| formula | space group | method | remark | result | measured |
|---|---|---|---|---|---|
| Bi2Nb3 | I4/mmm, no. 139 | r2SCAN meta-GGA | - | mass density 9.60 g/cm3; energy above the convex hull of competing phases -20 meV atom⁻¹; atomization energy per atom 4.84 eV/atom; density of states at the Fermi level 0.55 per eV per atom | - |
| K3TaO8 | I-42m, no. 121 | r2SCAN meta-GGA | without LO-TO splitting | highest optical phonon frequency at Γ 901 cm⁻¹ | highest zone-centre phonon 833 cm⁻¹ (powder, room-temperature Raman) |